{"compound": "Lu2Ga", "space_group": "I4/mmm", "method": "DFT-PBEsol", "ρ0λ averaged over transport directions [10⁻¹⁶ Ω m²]": 18.05, "basal-plane ρλ [10⁻¹⁶ Ω m²]": 14.27, "out-of-plane (c-axis) ρλ product [10⁻¹⁶ Ω m²]": 38.43, "ν (Hill average)": 0.219, "longitudinal sound velocity vl (polycrystalline) [km/s]": 3.527, "isotropic aggregate VS [km/s]": 2.115}
{"compound": "BaTa2Se6", "space_group": "P-31m", "method": "BLYP", "atomic volume [Å^3/atom]": 32.8}
{"compound": "ordered Mg0.5Zn0.5S", "space_group": "P3m1", "system": "at 4 GPa", "method": "B3LYP", "calculated direct gap Eg,dir [eV]": 4.188}
{"compound": "K2SCl6", "space_group": "Fm-3m", "method": "hybrid DFT (HSE06)", "atomic volume [Å^3/atom]": 26.6}
{"compound": "GaAl2As3", "space_group": "P3m1", "method": "DFT (LDA)", "formation enthalpy [eV/atom]": -0.42}
{"compound": "alpha-AgGaO2", "space_group": "R-3m", "system": "-3% biaxial strain in the (0001) plane", "lab value": "unstrained AgGaO2 (Pna21): volume = 13.59 Å³/atom (293 K, diffraction)", "method": "vdW-DF-C09", "atomic volume [Å^3/atom]": 11.6}
{"compound": "KAgSnCl6", "space_group": "P312", "method": "DFT-PBEsol", "second-order elastic constant C33 [GPa]": 13.15, "second-order elastic constant C44 [GPa]": 6.07, "ν (Hill average)": 0.352, "longitudinal sound velocity vl (polycrystalline) [km/s]": 2.652, "isotropic aggregate VS [km/s]": 1.266, "elastic Debye temperature θD [K]": 137.2}
{"compound": "CsAuHgTe2", "space_group": "Cmme", "method": "r2SCAN+rVV10", "atomic volume [Å^3/atom]": 36.1}